{"compound": "AlCdGaSSe3", "space_group": "P1, triclinic", "system": "-2% (001) biaxial strain", "method": "hybrid DFT (HSE06)", "unit-cell parameter a [Å]": 5.638, "lattice constant b [Å]": 5.684, "c-axis length [Å]": 6.742, "mass density [g/cm^3]": 4.533, "mean NN distance [Å]": 2.366, "shortest Cd–X distance (X in the first shell) [Å]": 2.547}
{"compound": "BaO6Sr2Zn3", "space_group": "C2, monoclinic", "system": "at 4.5 gigapascals", "method": "DFT (r2SCAN)", "unit-cell parameter a [Å]": 9.912, "lattice constant b [Å]": 5.659, "c-axis length [Å]": 6.426, "mass density [g/cm^3]": 5.575, "mean NN distance [Å]": 2.039, "shortest Zn–X distance (X in the first shell) [Å]": 1.886}
{"compound": "ordered Mg0.5Cd0.5Se0.5Te0.5", "space_group": "R3m, rhombohedral", "method": "DFT (r2SCAN)", "unit-cell parameter a [Å]": 4.429, "c-axis length [Å]": 21.75, "mass density [g/cm^3]": 4.627, "mean NN distance [Å]": 2.685, "average distance from Mg to its 4 nearest neighbors [Å]": 2.685}
{"compound": "ordered Sc0.5In0.5N", "space_group": "R-3m, rhombohedral", "system": "-1.5% (0001) biaxial strain", "method": "DFT (PBEsol)", "unit-cell parameter a [Å]": 3.187, "c-axis length [Å]": 31.65, "mass density [g/cm^3]": 6.722, "mean NN distance [Å]": 2.250, "shortest Sc–X distance (X in the first shell) [Å]": 2.216, "maximum distance from Sc to its first-shell neighbors [Å]": 2.247}
{"compound": "HgNbRh2", "space_group": "I4/mmm, tetragonal", "method": "DFT (r2SCAN)", "unit-cell parameter a [Å]": 4.146, "c-axis length [Å]": 7.415, "mass density [g/cm^3]": 13.01, "mean NN distance [Å]": 2.781, "shortest Nb–X distance (X in the first shell) [Å]": 2.781, "maximum distance from Nb to its first-shell neighbors [Å]": 2.932}
{"compound": "F (elemental fluorine)", "space_group": "R-3m, rhombohedral", "system": "at 4 gigapascals", "experiment": "F2 (solid) at ambient pressure: density = 1.9 g/cm³", "method": "HSE06+D3", "remark": "doubtful: two programs disagree under rVV10", "unit-cell parameter a [Å]": 2.849, "c-axis length [Å]": 10.23, "mass density [g/cm^3]": 2.632, "mean NN distance [Å]": 1.386, "shortest F–X distance (X in the first shell) [Å]": 1.386, "maximum distance from F to its first-shell neighbors [Å]": 1.386}
{"compound": "ordered Mg0.5Cd0.25Zn0.25S", "space_group": "I-42m, tetragonal", "method": "DFT (r2SCAN)", "unit-cell parameter a [Å]": 5.670, "c-axis length [Å]": 11.18, "mass density [g/cm^3]": 3.276, "mean NN distance [Å]": 2.396}
{"compound": "CN", "space_group": "Pnnm, orthorhombic", "system": "+2.4% (010) biaxial strain", "experiment": "CN (Pnnm): a = 3.935 Å (single crystal, synchrotron single-crystal XRD, on the paper's own axes)", "method": "DFT (r2SCAN)", "unit-cell parameter a [Å]": 4.032, "lattice constant b [Å]": 5.228, "c-axis length [Å]": 2.423, "mass density [g/cm^3]": 3.383, "mean NN distance [Å]": 1.453, "shortest N–X distance (X in the first shell) [Å]": 1.453}
{"compound": "MgNa2Se4Zr", "space_group": "P2/m, monoclinic", "system": "+1% (010) biaxial strain", "method": "DFT (r2SCAN)", "unit-cell parameter a [Å]": 6.888, "lattice constant b [Å]": 3.917, "c-axis length [Å]": 7.308, "mass density [g/cm^3]": 4.233, "mean NN distance [Å]": 2.781, "shortest Se–X distance (X in the first shell) [Å]": 2.701}
{"compound": "ordered Cd0.25Zn0.75O", "space_group": "R3m, rhombohedral", "system": "at 3 gigapascals", "method": "hybrid DFT (HSE06)", "unit-cell parameter a [Å]": 3.285, "c-axis length [Å]": 32.51, "mass density [g/cm^3]": 6.108, "mean NN distance [Å]": 1.979, "avg. NN distance at the O site (4 neighbors) [Å]": 2.022}
{"compound": "LiF2H", "space_group": "P63/mmc", "experiment": "LiF2H (R-3m): density = 2.22 g/cm³", "method": "DFT (r2SCAN)", "unit-cell parameter a [Å]": 2.958, "c-axis length [Å]": 8.739, "mass density [g/cm^3]": 2.303, "mean NN distance [Å]": 1.352}
{"compound": "FeGaRhZr", "space_group": "F-43m, cubic", "system": "at 12 gigapascals", "method": "DFT (r2SCAN)", "unit-cell parameter a [Å]": 6.040, "mass density [g/cm^3]": 9.637, "mean NN distance [Å]": 2.615, "shortest Fe–X distance (X in the first shell) [Å]": 2.615, "maximum distance from Fe to its first-shell neighbors [Å]": 2.615, "ΔV/V0 [%]": -5.363}
{"compound": "AsB4PSb2", "space_group": "I-42m, tetragonal", "method": "DFT (r2SCAN)", "unit-cell parameter a [Å]": 4.946, "c-axis length [Å]": 9.973, "mass density [g/cm^3]": 5.344, "mean NN distance [Å]": 2.078, "shortest Sb–X distance (X in the first shell) [Å]": 2.231, "maximum distance from Sb to its first-shell neighbors [Å]": 2.231}
{"compound": "ordered Ba2Si0.5Ge0.5O4", "space_group": "Pmn21, orthorhombic", "method": "hybrid DFT (HSE06)", "unit-cell parameter a [Å]": 5.881, "lattice constant b [Å]": 7.535, "c-axis length [Å]": 10.44, "mass density [g/cm^3]": 5.587, "mean NN distance [Å]": 1.958, "shortest Ge–X distance (X in the first shell) [Å]": 1.739}
{"compound": "GeSn6C", "space_group": "P3m1", "method": "DFT (r2SCAN)", "unit-cell parameter a [Å]": 4.280, "c-axis length [Å]": 14.45, "mass density [g/cm^3]": 5.775, "mean NN distance [Å]": 2.544, "shortest C–X distance (X in the first shell) [Å]": 2.208, "maximum distance from C to its first-shell neighbors [Å]": 2.208}
{"compound": "Ba2NaO3", "space_group": "Immm, orthorhombic", "method": "DFT (r2SCAN)", "unit-cell parameter a [Å]": 3.671, "lattice constant b [Å]": 4.343, "c-axis length [Å]": 13.95, "mass density [g/cm^3]": 5.161, "mean NN distance [Å]": 2.359, "average distance from Na to its 4 nearest neighbors [Å]": 2.259}
{"compound": "BaO3", "space_group": "Aea2, orthorhombic", "method": "DFT (r2SCAN)", "unit-cell parameter a [Å]": 5.865, "lattice constant b [Å]": 7.222, "c-axis length [Å]": 6.332, "mass density [g/cm^3]": 4.589, "mean NN distance [Å]": 1.757, "shortest Ba–X distance (X in the first shell) [Å]": 2.686}
{"compound": "ZnTe (zinc telluride)", "space_group": "P6422, hexagonal", "system": "uniaxial strain ∥ [1-100]: -0.8%", "experiment": "unstrained ZnTe (F-43m): density = 5.72 g/cm³", "method": "DFT (r2SCAN)", "unit-cell parameter a [Å]": 4.272, "c-axis length [Å]": 9.739, "mass density [g/cm^3]": 6.215, "mean NN distance [Å]": 2.685, "shortest Zn–X distance (X in the first shell) [Å]": 2.684, "maximum distance from Zn to its first-shell neighbors [Å]": 2.692}
{"compound": "CaPZn", "space_group": "C2/m, monoclinic", "method": "hybrid DFT (HSE06)", "unit-cell parameter a [Å]": 9.820, "lattice constant b [Å]": 4.074, "c-axis length [Å]": 6.542, "mass density [g/cm^3]": 3.526, "mean NN distance [Å]": 2.619, "angle between the a and c axes of the conventional cell [°]": 100.9}
{"compound": "Al4Cu4Mo3V", "space_group": "I4mm, tetragonal", "method": "DFT (r2SCAN)", "unit-cell parameter a [Å]": 4.432, "c-axis length [Å]": 16.94, "mass density [g/cm^3]": 6.994, "mean NN distance [Å]": 2.552, "shortest V–X distance (X in the first shell) [Å]": 2.539, "maximum distance from V to its first-shell neighbors [Å]": 3.134}
{"compound": "Ga3AlPAs3", "space_group": "Pmm2", "system": "-1.5% biaxial strain in the (001) plane", "method": "DFT (r2SCAN)", "unit-cell parameter a [Å]": 3.914, "lattice constant b [Å]": 3.915, "c-axis length [Å]": 11.37, "mass density [g/cm^3]": 4.689, "mean NN distance [Å]": 2.412, "shortest Ga–X distance (X in the first shell) [Å]": 2.380}
{"compound": "Mg3V2O8 (magnesium orthovanadate)", "space_group": "Cmce, orthorhombic", "experiment": "a = 6.061, b = 11.44, c = 8.312 Å (powder XRD, on the paper's own axes), density = 3.473 g/cm³ (orthorhombic, calculated from unit cell, X-ray)", "method": "DFT (r2SCAN)", "unit-cell parameter a [Å]": 6.032, "lattice constant b [Å]": 11.44, "c-axis length [Å]": 8.288, "mass density [g/cm^3]": 3.516, "mean NN distance [Å]": 1.788, "shortest O–X distance (X in the first shell) [Å]": 1.695}
{"compound": "SiGe9", "space_group": "I-4m2", "method": "hybrid DFT (HSE06)", "unit-cell parameter a [Å]": 4.001, "c-axis length [Å]": 28.28, "mass density [g/cm^3]": 5.000, "mean NN distance [Å]": 2.446, "shortest Ge–X distance (X in the first shell) [Å]": 2.422, "maximum distance from Ge to its first-shell neighbors [Å]": 2.459}
{"compound": "CdHg3STe3", "space_group": "Amm2", "method": "DFT (r2SCAN)", "unit-cell parameter a [Å]": 4.525, "lattice constant b [Å]": 9.069, "c-axis length [Å]": 12.82, "mass density [g/cm^3]": 7.128, "mean NN distance [Å]": 2.708, "shortest S–X distance (X in the first shell) [Å]": 2.622}